First-principles data

At the r²SCAN level, Ag2HgSiSe3Te (Cm, no. 8) shows a mean atomic volume of 27.1 Å^3/atom.
When unstrained RhGa (Pm-3m) is measured, the volume is 13.55 Å³/atom (diffraction). According to PET-MAD-S 1.6 (machine-learned potential), RhGa (P213, no. 198) (biaxial ε∥ = +2%, (001) plane) has a mean atomic volume of 14.3 Å^3/atom.
At the r²SCAN level, Cr3PtAu4 (P2/m, no. 10) (uniaxial strain ε = -1.2% along [100]) shows a mean atomic volume of 16.2 Å^3/atom.
According to BEEF-vdW, Hf3Sn (Cmcm) has a mean atomic volume of 21.8 Å^3/atom.
According to PBEsol, RaSb2O6 (P-31m, no. 162) (biaxial ε∥ = -1.5%, (0001) plane) has a mean atomic volume of 16.1 Å^3/atom.
According to PBEsol, Mg3Cd2ZnTe6 (P-4m2, no. 115) (uniaxial strain ε = +1.5% along [001]) has a mean atomic volume of 32.6 Å^3/atom.
At the r²SCAN level, Ag2Sn3GeTe6 (C2/m, no. 12) shows a mean atomic volume of 28.2 Å^3/atom.
According to OFR2, WCo4Ga3 (P4/mmm, no. 123) has a mean atomic volume of 11.7 Å^3/atom.
According to rVV10, SnHfMoS6 (P3m1, no. 156) has a mean atomic volume of 21.6 Å^3/atom.
According to r²SCAN, Zn2Cd2S2SeTe (C2, no. 5) has a mean atomic volume of 25.3 Å^3/atom.
According to PET-OMat-S (machine-learned potential), Y3Cu2Au (P4/mmm, no. 123) has a mean atomic volume of 21.8 Å^3/atom.
At the PET-OMat-S (machine-learned potential) level, TaW2C (Cmmm, no. 65) shows a mean atomic volume of 14.4 Å^3/atom.
At the MACE-MPA-0 (machine-learned potential) level, Hf4ZrTi3O4 (Cm, no. 8) (biaxial ε∥ = +0.8%, (010) plane) shows a mean atomic volume of 14.5 Å^3/atom.
At the MACE-MPA-0 (machine-learned potential) level, KAsS3 (Immm, no. 71) shows a mean atomic volume of 29.3 Å^3/atom.
At the SevenNet-l3i5 (machine-learned potential) level, UFe2Si2 (I4/mmm, no. 139) shows a mean atomic volume of 14.5 Å^3/atom.
In the lab, unstrained V3Ir (Pm-3n) shows a volume of 13.70 Å³/atom (diffraction). At the r²SCAN level, A15 V3Ir (biaxial ε∥ = -2.4%, (110) plane) shows a mean atomic volume of 13.1 Å^3/atom.
According to r²SCAN, Ba3Sr3Pb2SbGe3 (C2, no. 5) (biaxial ε∥ = -2%, (010) plane) has a mean atomic volume of 33.9 Å^3/atom.
According to AM05, HfZrTiSiS8 (I-4, no. 82) has a mean atomic volume of 18.7 Å^3/atom.
According to r²SCAN, Co3Al2 (P4/mmm, no. 123) has a mean atomic volume of 11.3 Å^3/atom.
At the r²SCAN level, In4Al2N3As3 (P3m1) (at 6 GPa) shows a mean atomic volume of 18.5 Å^3/atom.
According to mBEEF, Hf2O (P-3m1, no. 164) has a mean atomic volume of 14.9 Å^3/atom.
At the HSE06 level, MgZnGeSiAs4 (I-4, no. 82) (uniaxial strain ε = +2.4% along [110]) shows a mean atomic volume of 23.3 Å^3/atom.
According to HSE06, Zn2HfSiO6 (R3, no. 146) has a mean atomic volume of 10.0 Å^3/atom.
According to PET-OMat-S (machine-learned potential), Nb3Co8Pt (P3m1, no. 156) (at p = 12 GPa) has a mean atomic volume of 11.9 Å^3/atom.
According to HSE06, BeZn2Se2Te (P3m1, no. 156) (biaxial ε∥ = +1.5%, (10-10) plane) has a mean atomic volume of 23.3 Å^3/atom.
According to HSE06, Th4N2Bi2SO (C222, no. 21) has a mean atomic volume of 23.3 Å^3/atom.
According to EAM (force field), Au7Ni3 (C2/m, no. 12) has a mean atomic volume of 15.3 Å^3/atom.
At the r²SCAN level, TaNb2Mo13 (P4/mmm, no. 123) shows a mean atomic volume of 16.0 Å^3/atom.
At the PBEsol level, RhNiCu3Al5 (P4mm, no. 99) shows a mean atomic volume of 12.7 Å^3/atom.
Measurements on unstrained ZnP2 (P41212) find a volume of 19.99 Å³/atom (diffraction). According to LDA, ZnP2 (R3m) (+1% biaxial strain in the (11-20) plane) has a mean atomic volume of 15.2 Å^3/atom.
At the SevenNet-0 (machine-learned potential) level, Mg6Pd2AlGa (Pmm2) (remark: doubtful: it relaxed to a cell whose proportions differ from the given one's by over 8%) shows a mean atomic volume of 19.5 Å^3/atom.
At the LDA level, Ti3Mo2Al (P4/mmm, no. 123) shows a mean atomic volume of 15.2 Å^3/atom.